1. WMoPdSi3 (Amm2, #38): MACE-MPA-0 (machine-learned potential) bulk modulus B0 214 GPa
2. CaCu5-type LaCo5 (P6/mmm), -1% biaxial strain in the (0001) plane: vdW-DF2 magnetic moment 1.13 Bohr magnetons per atom; vs experiment: unstrained LaCo5 (P6/mmm): net moment 1.41 μB/atom (at 4.2 K, by magnetisation measurements)
3. WMoSeS2Te, nanosheet, +0.8% uniaxial strain along the shortest lattice vector: HSE06@PBE (remark: doubtful) electron affinity χ 4.13 eV
4. WMo2ReS8 (P3m1, #156), (0001)-plane biaxial strain: +2.25%: PBE+D3(BJ) cell length a 3.218 Å, c-axis length 23.80 Å, D_calc 6.366 g/cm^3, avg. NN distance rNN 2.410 Å, smallest first-neighbour distance of molybdenum 2.415 Å, longest Mo bond length in the first coordination shell 2.416 Å
5. Bi2Sb4SeTe8 (Cm): SevenNet-l3i5+D3(BJ) (machine-learned potential) lowest Γ-point phonon frequency excluding acoustic modes (imaginary reported as negative) 31.88 cm-1
6. CaCuOSe (Pmmm, #47), at the lattice parameters of CaCuOS: PBE avg. NN distance rNN 2.264 Å, average nearest-neighbor distance at the 2-coordinate Se site 2.242 Å
7. Sc2AlSb3 (P-6m2): PW91 mean density of states in a window of roughly ±0.2 eV centred on EF 0.316 states/eV per atom
8. TiTaRu2 (Fm-3m, #225), at a pressure of 6 GPa: r2SCAN mean Fermi velocity ⟨vF⟩ 3.715 10⁵ m/s
9. SnTiS4 (P3m1): r2SCAN hole effective mass (harmonic mean over directions) 0.283 m_0
10. Na4RuIrO6 (C2, #5), +0.5% strain applied along the [100] axis: PBEsol cell length a 5.452 Å, lattice constant b 9.376 Å, c-axis length 5.572 Å, D_calc 5.945 g/cm^3, avg. NN distance rNN 2.103 Å, smallest first-neighbour distance of iridium 2.047 Å
11. La2Ge (P6_3/mmc, #194): PBE lowest Γ-point phonon frequency excluding acoustic modes (imaginary reported as negative) 49.59 cm-1
12. γ-Ni2SiO4, FM state: r2SCAN maximum local spin moment 1.669 μ_B; vs experiment: Ni2SiO4 (Pnma): ordered moment 2.08 μB (for Ni, the larger of two sites' moments, at 2 K, by neutron diffraction, on a powder)
13. Pt3Al (Pm-3m, #221), +3% uniaxial deformation along [110], cell otherwise fixed: PBEsol mean density of states in a window of roughly ±0.2 eV centred on EF 0.682 states/eV per atom, mean Fermi velocity ⟨vF⟩ 3.775 10⁵ m/s, energy relative to the unstrained structure 13.90 meV per atom, uniaxial stress (+ tensile, − compressive) 10.42 GPa
14. ThPt2Si2 (I4/mmm, #139): PET-OMat-S (machine-learned potential) heat of formation -1.03 eV per atom
15. PdAuSn8 (C222, #21): PBEsol lowest Γ-point phonon frequency excluding acoustic modes (imaginary reported as negative) 37.88 cm-1
16. Sr2SnTiO6 (I4/m), -1% biaxial strain in the (100) plane: PBEsol computed bandgap energy 3.13 eV